Simulation summary

DFT-PBE run on PtMnTe2 in P-3m1, -0.75% [11-20] uniaxial strain finished: a-axis length = 4.310 angstrom, unit-cell edge length c = 5.552 angstrom, density = 9.474 g/cm^3, average nearest-neighbour interatomic distance = 2.797 angstrom, min. Mn–1NN distance = 2.776 angstrom, distance from Mn to its farthest first-shell neighbor = 2.827 angstrom
DFT (r2SCAN) run on Ti2MoN3 in Immm, at 8 GPa finished: a-axis length = 2.958 angstrom, cell parameter along the b axis = 4.232 angstrom, unit-cell edge length c = 9.079 angstrom, density = 6.829 g/cm^3, average nearest-neighbour interatomic distance = 2.085 angstrom, min. Ti–1NN distance = 2.063 angstrom
DFT-PBE run on AlInCdO4 in Imma, (001) plane strained biaxially by +3% finished: a-axis length = 6.264 angstrom, cell parameter along the b axis = 6.615 angstrom, unit-cell edge length c = 8.646 angstrom, density = 5.900 g/cm^3, average nearest-neighbour interatomic distance = 2.029 angstrom, min. O–1NN distance = 1.915 angstrom
PBE+D3(BJ) run on CdHgBr2I2 in P-4m2, +0.5% uniaxial strain along [110] finished: a-axis length = 4.319 angstrom, unit-cell edge length c = 11.81 angstrom, density = 5.478 g/cm^3, average nearest-neighbour interatomic distance = 2.742 angstrom, min. Cd–1NN distance = 2.804 angstrom, distance from Cd to its farthest first-shell neighbor = 2.804 angstrom
rev-vdW-DF2 run on SnGeSSe in Pmc21, +1.5% uniaxial strain along [001] finished: a-axis length = 3.955 angstrom, cell parameter along the b axis = 4.306 angstrom, unit-cell edge length c = 11.36 angstrom, density = 5.190 g/cm^3, average nearest-neighbour interatomic distance = 2.535 angstrom, min. Sn–1NN distance = 2.697 angstrom
DFT-PBEsol run on monoclinic HfO2 in P21/c, -2% uniaxial strain along [001] finished: a-axis length = 5.075 angstrom, cell parameter along the b axis = 5.191 angstrom, unit-cell edge length c = 5.141 angstrom, density = 10.46 g/cm^3, average nearest-neighbour interatomic distance = 2.065 angstrom, min. Hf–1NN distance = 2.036 angstrom; vs experiment: HfO2 (P21/c): a = 5.117, b = 5.175, c = 5.291 Å (on the paper's own axes); unstrained HfO2 (monoclinic, baddeleyite type, P21/c): density 10.108 g/cm³ (298 K, X-ray density)
DFT-PBEsol run on NiTiSi2 in P4/mmm, +2% [001] uniaxial strain finished: a-axis length = 3.751 angstrom, unit-cell edge length c = 3.564 angstrom, density = 5.387 g/cm^3, average nearest-neighbour interatomic distance = 2.587 angstrom, min. Ti–1NN distance = 2.587 angstrom, distance from Ti to its farthest first-shell neighbor = 2.653 angstrom
DFT (r2SCAN) run on LaYLu2O6 in Pm, +2% uniaxial strain along [100] finished: a-axis length = 5.980 angstrom, cell parameter along the b axis = 3.628 angstrom, unit-cell edge length c = 6.483 angstrom, density = 7.956 g/cm^3, average nearest-neighbour interatomic distance = 2.240 angstrom, min. Lu–1NN distance = 2.116 angstrom
DFT-PBEsol run on ordered Hf0.5Ti0.5Si in Pmc21, +1.2% [100] uniaxial strain finished: a-axis length = 3.741 angstrom, cell parameter along the b axis = 5.099 angstrom, unit-cell edge length c = 6.646 angstrom, density = 7.401 g/cm^3, average nearest-neighbour interatomic distance = 2.530 angstrom, min. Hf–1NN distance = 2.613 angstrom
DFT-PBEsol run on Hf2CaPbO6 in Pmm2, at 6 GPa finished: a-axis length = 4.022 angstrom, cell parameter along the b axis = 5.701 angstrom, unit-cell edge length c = 5.814 angstrom, density = 8.724 g/cm^3, average nearest-neighbour interatomic distance = 2.067 angstrom, average of the 12 shortest interatomic distances from the Pb site = 2.903 angstrom
DFT (LDA) run on NiPt2IrSi4 in Pm, (100) plane strained biaxially by +3% finished: a-axis length = 5.230 angstrom, cell parameter along the b axis = 3.589 angstrom, unit-cell edge length c = 6.061 angstrom, density = 10.99 g/cm^3, average nearest-neighbour interatomic distance = 2.381 angstrom, min. Ni–1NN distance = 2.372 angstrom
DFT-PBE run on Cr2Mo3B in P4132 finished: a-axis length = 6.816 angstrom
DFT-PBEsol run on Ta3VC4 in P21/m finished: a-axis length = 5.359 angstrom, cell parameter along the b axis = 3.098 angstrom, unit-cell edge length c = 10.25 angstrom, density = 12.71 g/cm^3, average nearest-neighbour interatomic distance = 2.160 angstrom, ∠(a, c) of the conventional cell = 99.80 degrees
DFT-PBE run on ErPrCo2Si4 in Immm finished: a-axis length = 4.087 angstrom, cell parameter along the b axis = 8.477 angstrom, unit-cell edge length c = 15.62 angstrom
DFT-PBE run on FeB-type TiSi finished: a-axis length = 6.531 angstrom, cell parameter along the b axis = 3.648 angstrom, unit-cell edge length c = 5.007 angstrom, density = 4.229 g/cm^3, average nearest-neighbour interatomic distance = 2.487 angstrom, min. Ti–1NN distance = 2.567 angstrom; vs experiment: a = 6.55, b = 3.64, c = 4.99 Å (published cell of synthetic TiSi, on the paper's own axes), density 4.24 g/cm³ (orthorhombic)
DFT-PBEsol run on Co6NbTi in P4/mmm, -2% [001] uniaxial strain finished: a-axis length = 3.582 angstrom, unit-cell edge length c = 6.949 angstrom, density = 9.205 g/cm^3, average nearest-neighbour interatomic distance = 2.484 angstrom, min. Ti–1NN distance = 2.474 angstrom, distance from Ti to its farthest first-shell neighbor = 2.533 angstrom
DFT (r2SCAN) run on ordered PbS0.5Se0.5 in P4/nmm, (001) plane strained biaxially by -1.5% finished: a-axis length = 4.234 angstrom, unit-cell edge length c = 12.21 angstrom, density = 7.969 g/cm^3, average nearest-neighbour interatomic distance = 2.978 angstrom, min. S–1NN distance = 2.962 angstrom, distance from S to its farthest first-shell neighbor = 3.027 angstrom
DFT-PBEsol run on Cu3Se2Te in P3m1 finished: a-axis length = 3.962 angstrom, unit-cell edge length c = 17.91 angstrom, density = 6.498 g/cm^3, average nearest-neighbour interatomic distance = 2.423 angstrom, min. Te–1NN distance = 2.501 angstrom, distance from Te to its farthest first-shell neighbor = 2.654 angstrom
DFT-PBEsol run on ordered AlP0.5Sb0.5 in R-3m finished: a-axis length = 3.669 angstrom, unit-cell edge length c = 19.85 angstrom, density = 4.449 g/cm^3, average nearest-neighbour interatomic distance = 2.611 angstrom
DFT-PBEsol run on HgZnSSe in R3m, -1% biaxial strain in the (0001) plane finished: a-axis length = 4.006 angstrom, unit-cell edge length c = 81.05 angstrom, density = 6.668 g/cm^3, average nearest-neighbour interatomic distance = 2.425 angstrom, min. Zn–1NN distance = 2.301 angstrom, distance from Zn to its farthest first-shell neighbor = 2.449 angstrom
DFT-PBEsol run on GeSiO4 in I-4m2 finished: a-axis length = 3.604 angstrom, unit-cell edge length c = 8.852 angstrom, density = 4.758 g/cm^3, average nearest-neighbour interatomic distance = 1.797 angstrom
DFT-PBE run on Sn2Ge3SiN8 in Pm, +1% biaxial strain in the (001) plane finished: a-axis length = 8.296 angstrom, cell parameter along the b axis = 3.221 angstrom, unit-cell edge length c = 8.255 angstrom, density = 5.121 g/cm^3, average nearest-neighbour interatomic distance = 1.855 angstrom, min. Sn–1NN distance = 1.996 angstrom
DFT-PBEsol run on GaCuSTe in Aem2 finished: a-axis length = 7.996 angstrom, cell parameter along the b axis = 7.967 angstrom, unit-cell edge length c = 11.33 angstrom, density = 5.390 g/cm^3, average nearest-neighbour interatomic distance = 2.378 angstrom
DFT-PBEsol run on monoclinic Ga2O3, (100) plane strained biaxially by +2% finished: a-axis length = 12.03 angstrom, cell parameter along the b axis = 3.111 angstrom, unit-cell edge length c = 5.930 angstrom, density = 5.798 g/cm^3, average nearest-neighbour interatomic distance = 1.872 angstrom, min. Ga–1NN distance = 1.850 angstrom; vs experiment: Ga2O3 (C2/m): a = 4.982, c = 13.433 Å (298 K, on the paper's own axes); unstrained Ga2O3 (beta, C2/m): density 5.88 g/cm³
DFT-PBEsol run on Al2Ni3Ti3 in Pm, (001) plane strained biaxially by +2% finished: a-axis length = 5.162 angstrom, cell parameter along the b axis = 4.253 angstrom, unit-cell edge length c = 5.259 angstrom, density = 5.740 g/cm^3, average nearest-neighbour interatomic distance = 2.532 angstrom, min. Al–1NN distance = 2.497 angstrom
DFT (r2SCAN) run on Sn3HfO8 in P-42m finished: a-axis length = 5.036 angstrom, unit-cell edge length c = 5.357 angstrom, density = 8.098 g/cm^3, average nearest-neighbour interatomic distance = 2.017 angstrom, min. Hf–1NN distance = 2.070 angstrom, distance from Hf to its farthest first-shell neighbor = 2.070 angstrom
PBE+U run on CrLiGeO4 in Pnma finished: a-axis length = 10.40 angstrom, cell parameter along the b axis = 5.792 angstrom, unit-cell edge length c = 4.931 angstrom
PBE+D3(BJ) run on ReNbS2Se2 in R3m, at 2 GPa finished: a-axis length = 3.288 angstrom, unit-cell edge length c = 34.56 angstrom, density = 7.718 g/cm^3, average nearest-neighbour interatomic distance = 2.460 angstrom, min. Se–1NN distance = 2.528 angstrom, distance from Se to its farthest first-shell neighbor = 2.570 angstrom
DFT-PBE run on ZrNb3C4 in R-3m finished: a-axis length = 3.206 angstrom, unit-cell edge length c = 31.44 angstrom, density = 7.439 g/cm^3, average nearest-neighbour interatomic distance = 2.259 angstrom, min. Nb–1NN distance = 2.249 angstrom, distance from Nb to its farthest first-shell neighbor = 2.252 angstrom
DFT-PBE run on Si2GeO6 in C222 finished: a-axis length = 5.167 angstrom, cell parameter along the b axis = 9.102 angstrom, unit-cell edge length c = 5.700 angstrom, density = 2.785 g/cm^3, average nearest-neighbour interatomic distance = 1.637 angstrom, min. Si–1NN distance = 1.621 angstrom
DFT-PBE run on CuPtCo in P3m1 finished: a-axis length = 2.675 angstrom, unit-cell edge length c = 6.377 angstrom, density = 13.34 g/cm^3, average nearest-neighbour interatomic distance = 2.567 angstrom, min. Co–1NN distance = 2.531 angstrom, distance from Co to its farthest first-shell neighbor = 2.675 angstrom
DFT-PBEsol run on NbRu in P4/mmm, +0.5% uniaxial strain along [110] finished: a-axis length = 3.034 angstrom, unit-cell edge length c = 3.361 angstrom, density = 10.41 g/cm^3, average nearest-neighbour interatomic distance = 2.719 angstrom, min. Ru–1NN distance = 2.719 angstrom, distance from Ru to its farthest first-shell neighbor = 3.361 angstrom; vs experiment: unstrained NbRu (β' martensite, tetragonal, P4/mmm): a = 3.106 Å (intermediate-temperature phase)